formula  symmetry  system  method  remark  result  lab value
TiVNi2Si4  P4/mmm  -  DFT-HSE06  -  V/N 12 Å3/atom  -
LaTiPd2  P4/mmm  on the lattice of LaScPd2  DFT-PBEsol  -  calculated band gap 0.0 eV  -
ScIn3GaN5  R3m  -2.25% biaxial strain in the (0001) plane, other dimensions held  DFT-HSE06  without LO-TO splitting  highest optical phonon frequency at Γ 737 cm⁻¹  -
InPd2Au3  #187  -  PET-OMat-S (machine-learned potential)  -  shear modulus (VRH average) 22.53 GPa; isotropic Young's modulus in the Voigt–Reuss–Hill (VRH) scheme 63.62 GPa; C11 127.1 GPa; C12 104.2 GPa; C13 113.9 GPa; C33 209.4 GPa  -
MgAgCaSi2  #119  -  MACE-MPA-0 (machine-learned potential)  -  lowest zone-center optical phonon frequency (negative if imaginary) 91.70 cm⁻¹  -
Sn4Pt3  #12  -  DFT-HSE06  -  V/N 21 Å3/atom  -
Ag3PdZr4  #123  -  DFT-PBEsol  -  V/N 19 Å3/atom  -
Al2CuPd  #123  -  MACE-MPA-0 (machine-learned potential)  -  shear modulus (VRH average) 35.36 GPa; isotropic Young's modulus in the Voigt–Reuss–Hill (VRH) scheme 97.85 GPa; C11 221.5 GPa; C12 63.54 GPa; C13 134.5 GPa; C33 153.1 GPa  -
α-SnS  Pnma  +1.2% biaxial strain in the (010) plane  DFT-HSE06  -  calculated band gap 1.4 eV  unstrained SnS (Pnma): band gap = 1.08 eV (300 K, optical absorption)
NiV3Hf2  #166  on the lattice of Ta2V3Ni  PET-OMat-S (machine-learned potential)  without LO-TO splitting  highest optical phonon frequency at Γ 355 cm⁻¹  -
AgCNS  #8  -  DFT-PBEsol  doubtful: it relaxed to a cell whose proportions differ from the given one's by over 8%  V/N 22 Å3/atom  AgCNS (C2/c): volume = 17.71 Å³/atom (diffraction)
Tl2GeS  #122  -  r2SCAN+SOC  -  E_form 0.0 eV/atom  -
HfNb5C3N3  P3m1  -  r2SCAN-L  -  V/N 11 Å3/atom  -
TeSbI  #156  -  DD-RSH-CAM  -  calculated minimum direct band gap 1.245 eV  -
CaPb2SbBr2Cl  #123  -  DFT (LDA)  -  calculated band gap 0.0 eV  -
Ga3Ni2Pt  #123  -  PET-OMat-S (machine-learned potential)  -  V/N 13 Å3/atom  -
Fe3V  #221  +1% uniaxial strain along [111]  r2SCAN-L  doubtful  net magnetization 1.2 μB/atom  -
ZnRu2Y2  #71  +2.4% shear strain between [010] and [100]  r2SCAN-L  -  calculated band gap 0.0 eV  -
BiIr2Hf2Sb  #115  -  DFT-HSE06  -  calculated minimum direct band gap 0.863 eV  -
AlAgS2  #33  at 2 GPa  DFT-PBEsol  without LO-TO splitting  highest optical phonon frequency at Γ 465 cm⁻¹  -
Zn2CdO3  #157  on the lattice of MgZn2O3  DFT-HSE06  -  calculated minimum direct band gap 1.867 eV  -
CsZn4P3  R-3m  -  DFT-PBEsol  -  E_form -0.3 eV/atom  -
ordered PbSe0.8Te0.2  #166  at 6 GPa  GFN1-xTB (tight binding)  without LO-TO splitting  highest optical phonon frequency at Γ 200 cm⁻¹  -
NbTaRb2O6  #38  -  DFT-PBEsol  -  ρ 6.779 g/cm³; mean nearest-neighbour (NN) spacing 2.107 Å; lattice parameter along the a axis 8.016 Å; unit-cell parameter b 5.743 Å; c 5.756 Å; average of the 12 shortest interatomic distances from the Rb site 2.862 Å  -
MgPtCuIn  F-43m  -  PET-OMAD-S (machine-learned potential)  -  lowest zone-center optical phonon frequency (negative if imaginary) 81.79 cm⁻¹  -
AlInCaGe2  #156  -  rev-vdW-DF2  -  electronic DOS in a window of about ±0.2 eV centered on the Fermi energy 0.133 states/eV per atom  -
MnNbPt2  P4/mmm  -  DFT-r2SCAN  -  V/N 15 Å3/atom  -
AlPt6Zr  #123  -  MACE-MPA-0 (machine-learned potential)  -  shear modulus (VRH average) 87.19 GPa; isotropic Young's modulus in the Voigt–Reuss–Hill (VRH) scheme 232.8 GPa; C11 321.3 GPa; C12 193.6 GPa; C13 192.2 GPa; C33 319.4 GPa  -
HgLaMg2P3  #194  -  PET-MAD-S 1.6 (machine-learned potential)  without LO-TO splitting  highest optical phonon frequency at Γ 355 cm⁻¹  -
In2RuHf3  #123  -  DFT-r2SCAN  -  E_form -0.4 eV/atom  -
MgIr3  #65  on the lattice of Ir3Zn  HSE12  -  electronic DOS in a window of about ±0.2 eV centered on the Fermi energy 0.471 states/eV per atom; ⟨v_F⟩ 7.081 10⁵ m/s  -
AlRuBa2O6  #225  +3% shear strain between [110] and [001]  DFT-r2SCAN  not the ground state  lowest zone-center optical phonon frequency (negative if imaginary) 136.1 cm⁻¹  -